DFT results

MS1 predicts that ScPtAuCu (Pmmm, orthorhombic) (under biaxial strain of +1.5% in the (001) plane) has a volume of 15.8 Å³ per atom.
PBEsol predicts that Ni3AgSn2Bi (Cm, monoclinic) has a volume of 17.5 Å³ per atom.
PBEsol predicts that CoNi3Sn2 (P-3m1, trigonal) (under biaxial strain of -3.6% in the (0001) plane) has a volume of 12.7 Å³ per atom.
MS0 predicts that Cd5HgS5Te (P3m1, trigonal) (at 2 GPa) has a volume of 26.2 Å³ per atom.
LDA predicts that COS (R3m) (at 2 GPa) has a volume of 15.8 Å³ per atom.
HSE06 predicts that SrS (Pm-3m, cubic) has a volume of 24.2 Å³ per atom. In experiments on SrS (Fm-3m), the volume is 27.27 Å³/atom (diffraction).
HSE06+D3 predicts that Se2S (P21, monoclinic) has a volume of 29.8 Å³ per atom.
r2SCAN+D3(BJ) predicts that Hf3Se4Te2 (C2/m) has a volume of 27.3 Å³ per atom.
MACE-MPA-0 (machine-learned potential) predicts that CrNbCN (C2/m, monoclinic) has a volume of 9.7 Å³ per atom.
PBEsol gives Ba2SrO3 (C2/m, monoclinic) (C2/m-ordered) a volume of 19.4 Å³ per atom.
PBEsol predicts that Ba2ZrSnO6 (P4/mmm, tetragonal) has a volume of 14.3 Å³ per atom.
PBEsol gives Zn4As3P5 (P1, triclinic) a volume of 20.8 Å³ per atom.
HSE06 gives Li2HgGeS2Se2 (Fmm2, orthorhombic) (under biaxial strain of -1% in the (001) plane) a volume of 22.7 Å³ per atom.
PET-MAD-S 1.6 (machine-learned potential) predicts that Sn2Hg2ZnSe5 (I-4m2, tetragonal) has a volume of 31.3 Å³ per atom.
HSE06+D3 predicts that Zr2IClBr4 (Cm, monoclinic) (67% unlike-species pairs, Cm ordering) has a volume of 34.4 Å³ per atom.
PBEsol predicts that Pt8SeS7 (P1, triclinic) (uniaxial [010] strain of +1.6%) has a volume of 17.2 Å³ per atom.
EAM (force field) gives Fe7Co2Al3 (C2/m, monoclinic) a volume of 12.4 Å³ per atom.
MACE-MPA-0 (machine-learned potential) gives c-TiS2 a volume of 20.1 Å³ per atom. In the lab, TiS2 (C2/m) shows a volume of 39.12 Å³/atom (diffraction).
rVV10 predicts that HfZrTi2S4Se4 (C2/m, monoclinic) (at 1 GPa) has a volume of 22.1 Å³ per atom.
HSE06 gives Au2ZnIn3 (Pn-3m, cubic) a volume of 22.5 Å³ per atom.
SevenNet-0 (machine-learned potential) gives Hf5C4O (Immm, orthorhombic) a volume of 12.4 Å³ per atom.
MACE-MPA-0 (machine-learned potential) predicts that AlW8 (I4/mmm, tetragonal) has a volume of 15.9 Å³ per atom.
PBEsol gives Cd3Pb4S3Se4 (R3m) a volume of 24.5 Å³ per atom.
MACE-MPA-0 (machine-learned potential) gives Pt5Al6 (Immm) a volume of 15.3 Å³ per atom.